Calculated properties

r2SCAN+rVV10 gives ordered MoS0.75Te1.25 (Cm, no. 8) a cell volume per atom of 23.1 A^3/atom. DFT-HSE06 gives NaBiTiSnO6 (R3) a calculated bandgap energy of 3.54 eV. PBE0@PBE gives ordered SnGe1.5Si0.5N4 (Pm, no. 6) ((001) biaxial strain, ε = -1%) a calculated bandgap energy of 3.18 eV. DFT (LDA) predicts that 3R-NbS2 has a K0 of 62 GPa. As measured, NbS2 (R3m) has a bulk modulus of 57 GPa (3-layer polytype, powder X-ray diffraction in a diamond anvil cell to 14 GPa). DFT-PBE gives ordered Na0.5Li0.5MgPdH3 (P-3m1, no. 164) an electronic density of states near the Fermi level (within about 0.4 eV) of 0.128 states/eV per atom. DFT-PBEsol predicts that rocksalt LaSe has a cell volume per atom of 27.3 A^3/atom. When LaSe (Fm-3m) is measured, the volume is 27.60 Å³/atom (diffraction). DFT (LDA) gives ordered VSe0.75Te1.25 (P3m1, no. 156) (remark: doubtful: it includes the strain energy of another functional's geometry) a formation energy per atom of -0.43 eV atom⁻¹. DFT-PBE gives a nanosheet of ordered In0.5Ga0.5S0.5Se0.5 a cell length a of 3.846 Å, a nearest-neighbor distance averaged over all atoms of 2.530 Å and a vertical distance between the top and bottom atoms of 5.046 Å. DFT-PBE predicts that ordered In0.75Al0.25P0.25As0.75 (Pm, no. 6) has a lowest q = 0 optical phonon frequency ν_opt (minus sign if imaginary) of 57.29 cm^-1. r2SCAN0 predicts that KScTi2O6 (Amm2, no. 38) has a calculated bandgap energy of 4.97 eV. SevenNet-0 (machine-learned potential) predicts that InAlO3 (Pm-3m, no. 221) has a G_Hill of 68.76 GPa, a Young's modulus E in the Hill approximation of 183.9 GPa, an elastic modulus C11 of 268.4 GPa, an elastic modulus C12 of 148.1 GPa, an elastic modulus C44 of 75.21 GPa and a polycrystalline Poisson's ratio ν (Hill average) of 0.337. DFT (LDA) predicts that LaScO3 (R-3c, no. 167) has a conduction-band effective mass of 1.06 m0. LAK gives HfTi2ZrSi4 (Pmmm) (on the lattice of HfTi2VSi4) an electronic density of states near the Fermi level (within about 0.2 eV) of 0.470 states/eV per atom. DFT (LDA) gives L12 PtFe3 (Pm-3m) a magnetization M of 1.83 μ_B/atom. In the lab, it shows a saturation moment per atom of 2.2 μB (Cu3Au (L1_2) type, ordered, extrapolated to 0 K, magnetization). DFT-PBE predicts that MnSi (Pm-3m, no. 221) has a cell volume per atom of 10.9 A^3/atom. Experiment gives MnSi (P213) a volume of 11.82 Å³/atom (diffraction). PBE+D3(BJ) gives ScBiSe2Te (R3m, no. 160) (remark: without LO-TO splitting) an ω_max(Γ) of 246 cm^-1. PBE+U gives Ag2Mn9O19 (C2/m, no. 12) a cell volume per atom of 11.6 A^3/atom. CHGNet 0.3.0 (machine-learned potential) predicts that 18R-ZnS (R3m) has a cell volume per atom of 20.2 A^3/atom. In experiments on ZnS (8-layer polytype, P63mc), the volume is 19.71 Å³/atom (diffraction). rev-vdW-DF2 predicts that ordered Si3.5Ge1.5C2 (R3m, no. 160) (at p = 1.5 GPa) has a cell length a of 3.035 Å, a unit cell dimension c of 74.51 Å, a crystallographic density Dx of 3.876 g cm⁻³, a nearest-neighbor distance averaged over all atoms of 2.071 Å, a minimum distance from C to its nearest neighbors of 1.857 Å and a longest C–neighbour distance in the first coordination sphere of 1.917 Å. PBE+U gives Hg2NiF6 (P4_2/mnm, no. 136) a cell length a of 5.132 Å and a unit cell dimension c of 10.49 Å. PBEsol+D3(BJ) gives ordered ZnS0.8Se0.2 (I-4m2, no. 119) a conduction-band effective mass of 0.17 m0. HSE06@PBE predicts that AlBN2 (P3m1, no. 156) ((0001) plane strained biaxially by -2.4%, remaining dimensions unchanged) has a calculated bandgap energy of 5.25 eV. DFT-PBEsol gives HfCoGa (P-62m, no. 189) ((10-10) biaxial strain, ε = -4.5%) an electronic density of states near the Fermi level (within about 0.2 eV) of 0.689 states/eV per atom, a total energy per atom referenced to zero strain of 59.28 meV/atom and a mean in-plane normal stress in the tension-positive convention of -15.32 GPa. PET-OMat-S (machine-learned potential) gives BaAl4 (I4/mmm) a cell volume per atom of 23.8 A^3/atom.